Calculated properties

crystal	symmetry	system	method	remark	result	measured
ScAlNb2O8	P2	-	HSE06	-	calculated energy gap 4.72 eV	-
CuRhAl2	P4/mmm, #123	-	PBEsol	-	average volume per atom 13.1 Å³ per atom	-
LaSc3S4	Pm-3m, #221	-	SCAN+rVV10	-	average DOS within approximately ±0.2 eV of the Fermi level 0.553 states/eV per atom	-
Ta2CrCu	Fm-3m, #225	-	PBEsol	-	average DOS within approximately ±0.2 eV of the Fermi level 0.818 states/eV per atom; Fermi-surface average of v_F 3.267 10⁵ m/s; modulus of rigidity (Hill average) 51.87 GPa; Hill-averaged Young's modulus 144.3 GPa; elastic stiffness coefficient c11 270.4 GPa; elastic stiffness coefficient c12 196.2 GPa	-
TiIr4Al3	I4/mmm, #139	-	PBEsol	without LO-TO splitting	highest optical phonon frequency at Γ 412 cm^-1	-
NiAgPb4	P4/mmm	-	r2SCAN+rVV10	-	average DOS within approximately ±0.2 eV of the Fermi level 0.500 states/eV per atom	-
PtNiCu6	P4/mmm, #123	-	r2SCAN+rVV10	-	enthalpy of formation -0.05 eV per atom	-
Ge3Si2C3	Fmm2	-	WC	-	calculated energy gap 0.20 eV	-
ordered NbSe1.75S0.25	P3m1, #156	-	r2SCAN+D3(BJ)	-	average DOS within approximately ±0.4 eV of the Fermi level 0.535 states/eV per atom; highest Γ-point phonon frequency of the simulation cell 341.3 cm^-1; energy relative to the composition-weighted average of NbSe2 and NbS2 in their P-3m1 forms 0.512 meV/atom	-
AlN	Fm-3m	-1.2% biaxial strain in the (001) plane	WC	-	strain energy per atom 3.892 meV/atom; average in-plane normal stress (+ tensile, − compressive) -6.489 GPa	-
rucklidgeite (PbBi2Te4)	R-3m	-	sX-LDA	-	calculated energy gap 0.78 eV	band gap 0.23 eV (an indirect gap, at 17 K, by angle-resolved photoemission, on a single crystal)
Ba2PdH4	I4/mmm, #139	-	PET-MAD-S 1.6 (machine-learned potential)	-	enthalpy of formation -0.60 eV per atom	-
Na2SrI4	C2/m, #12	-	PBEsol	-	enthalpy of formation -1.60 eV per atom	-
CaRhN	P4/mmm	-	optB88-vdW	-	average volume per atom 16.2 Å³ per atom	-
Y2Zn4AlGa3	C222	-	r²SCAN	-	average volume per atom 17.9 Å³ per atom	-
Sr2HfS4	I4/mmm, #139	lattice fixed to that of Ba2HfS4	PBE0	-	calculated min. direct gap 2.481 eV	-